Calculated properties

1. alpha-Cu3V2O8 in P-1: HSE06 computed E_g 3.27 eV; vs observed: band gap 2.18 eV (powder, diffuse reflectance)
2. rhombohedral cobalt fluoride (CoF3) in R-3c: HSE06 atomic volume 13.0 Å³/atom; vs observed: volume 12.09 Å³/atom (diffraction)